DFT (PBEsol) predicts that NaCl-type CuO has a density of 7.190 g cm⁻³, an average nearest-neighbour interatomic distance of 2.094 angstrom, an a of 4.189 angstrom and a minimum nearest-neighbour distance for Cu of 2.094 angstrom. Experiment gives CuO (tenorite, C2/c) a density of 6.4 g/cm³. DFT (PBE) gives PrTl3 (space group Pm-3m) (remark: not the ground state) a density of 10.92 g cm⁻³, an average nearest-neighbour interatomic distance of 3.435 angstrom, an a of 4.858 angstrom and a mean bond length between the Pr site and its 12 nearest neighbours of 3.435 angstrom. Experiment gives PrTl3 (Pm-3m) a = 4.752 Å (diffraction). DFT-LDA gives La2CoMnO6 (space group Fm-3m) a density of 7.637 g cm⁻³, an average nearest-neighbour interatomic distance of 2.033 angstrom, an a of 7.514 angstrom and a mean bond length between the Co site and its 6 nearest neighbours of 1.880 angstrom. DFT (PBE) gives B11 TiCu a density of 6.412 g cm⁻³, an average nearest-neighbour interatomic distance of 2.605 angstrom, an a of 3.124 angstrom, a lattice constant c of 5.915 angstrom and a minimum nearest-neighbour distance for Cu of 2.568 angstrom. Measurements on TiCu (P4/nmm) find a = 3.108, c = 5.887 Å (γ, tetragonal). Measurements on TiCu (amorphous) find a density of 6.25 g/cm³.